Simulation summary

Compound; Space group; System; Theory; Remark; Calculated band gap Eg [eV]; experimental value
low quartz (silicon(IV) oxide); -; (0001) surface plane, 5.5 Å slab; PBE+D3(BJ); -; 3.60; bulk SiO2 (quartz, P3121): band gap = 9.0 eV (approximate)
Nb2Ta2HfC5; Cm, No. 8; -; DFT-PBE; -; 0.00; -
GaInN2; -; (11-20) film, around 8 Å in thickness, indices relative to the ordered structure's axes, outermost In exchanged for Bi; DFT (LDA); -; 1.43; -
ZrHfTi2N4; C2/m; -; DFT-r2SCAN; -; 0.00; -
PbAs2O6; P-31m, No. 162; -; DFT-HSE06; -; 3.38; -
hexagonal germanium(IV) oxide; -; (0001) surface plane, 5.8 Å slab; DFT-PBE; -; 2.04; bulk GeO2 (hexagonal, quartz type, P3121): band gap = 6.6 eV
AlNaK2As2; Ibam, No. 72; (010) surface plane, 22.7 Å slab; DFT-PBE; -; 0.79; -
GaIn2PAs2; Imm2, No. 44; (010) surface plane, 6.2 Å slab; DFT-PBEsol; doubtful: the gap is so narrow that the bands may be crossed or inverted; 0.09; -
Pt4Ti4Si3Ge; P-43m, No. 215; -; DFT-PBEsol; -; 0.87; -
SiSn; P-6m2, No. 187; (0001) surface plane, hydrogen-terminated film, 21.1 Å thick; DFT-HSE06; doubtful: differences from other cells or methods may come from unequal k-meshes, smearings or other settings; 0.71; -
zinc blende ZnSe; -; -; HSEsol; -; 2.12; band gap = 2.67 eV (zincblende)
ZnMgO2; P-4m2, No. 115; -; DFT-PBE; -; 1.91; Mg0.5Zn0.5O (alloy): band gap = 4.5 eV (film)
PbSnOF2; Pmmn; (100) surface, 15.9 Å film; DFT-PBEsol; -; 2.35; -
diantimony triselenide; Pnma, No. 62; -; PBEsol+D3; -; 0.76; band gap = 1.15 eV
NiPdGeSi; P21, No. 4; (001) surface plane, 5.6 Å slab; DFT-PBEsol; -; 0.00; -
SnCuO2; P4mm, No. 99; sheet, 1-layer slab; PBEsol+D3; -; 0.00; -
CsNaF2; R-3m; (11-20) surface, 7.6 Å film; HSEsol; -; 6.26; -
Hf4ZrC2N3; Imm2; (010) surface, 9.2 Å film; DFT-PBE; -; 0.00; -
orthorhombic ZnSiN2; Pna21; -; DFT-r2SCAN; -; 3.95; -
1T-hafnium(IV) sulfide; -; sheet, 1-layer slab; PBE+D3(BJ); -; 1.21; bulk HfS2 (P-3m1): band gap = 1.9 eV
CoNiAl2; P4/mmm; (110) surface, 8.0 Å film; DFT-PBEsol; -; 0.00; -
HgCd5S3Te2Se; Pm, No. 6; -; PBE+rVV10L; doubtful: the gap is so narrow that the bands may be crossed or inverted; 0.03; -
cesium hexachlorotellurate(IV); Fm-3m, No. 225; (111) surface plane, 17.4 Å slab; DFT-PBE; -; 2.48; bulk Cs2TeCl6 (Fm-3m): optical gap = 3.15 eV (powder, 300 K, UV-vis absorption)
lithium metagermanate; Cmc21, No. 36; (110) surface plane, 4.8 Å slab; HSE06@PBE; -; 5.12; bulk Li2GeO3 (Cmc21): optical gap = 6.0 eV